First-principles data

PBE run on orthorhombic perovskite barium metatitanate finished: formation energy = -3.10 eV per atom; vs measured: BaTiO3 (P4mm): formation enthalpy = -1660 kJ/mol (298 K, Barin's thermochemical tables)
MACE-MPA-0 (machine-learned potential) run on SbNbTe4 (space group Cmmm, #65) (remark: doubtful: it relaxed to a cell whose proportions differ from the given one's by over 8%) finished: formation energy = -0.04 eV per atom
r2SCAN run on V2N (space group I41/amd) (remark: doubtful: it includes the strain energy of another functional's geometry) finished: formation energy = -0.96 eV per atom; vs measured: V2N (P-31m): formation enthalpy = -264.5 kJ/mol (298 K)
LDA run on TaOS (space group Cmmm) finished: formation energy = -2.05 eV per atom